Computed values

formula	symmetry	case	theory	remark	theoretical band gap Eg [eV]	measured
AlBP2	Pmn21	+2.4% uniaxial strain along [001]	evGW0@r2SCAN	-	1.5	-
MgInCu4	F-43m	-	HSE	-	0.0	-
Cd4Hg3S6Se	#160	P = 4 GPa	GAM	doubtful: the gap is so narrow that the bands may be crossed or inverted	0.1	-
ilmenite NiTiO3	-	-0.5% [0001] uniaxial strain	rVV10+U+SOC	not the ground state	3.0	-
TlTeS	#1	-	r²SCAN	-	1.1	-
NbVO5	Ama2	+1.2% biaxial strain in the (001) plane	HSE	-	3.5	-
V5Mg	#65	-	r2SCAN+D3(BJ)-ATM	-	0.0	-
Ba4Pd4Te3Se	#44	+1% biaxial strain parallel to (010)	HSE	-	0.6	-
C2H3HgClN	#11	-	HSE06+D3(BJ)	-	0.0	-
Pb2MgS3	#164	same cell size and shape as Pb2CdS3	WC	-	0.6	-
Cd2ZnSe3	#119	P = 6 GPa	HSE	-	1.9	Cd2ZnSe3 (alloy, P63mc) at ambient pressure: band gap = 1.99 eV (295 K, photoluminescence)
LaPtBr	#164	-	HSE06+D3(BJ)	-	1.5	-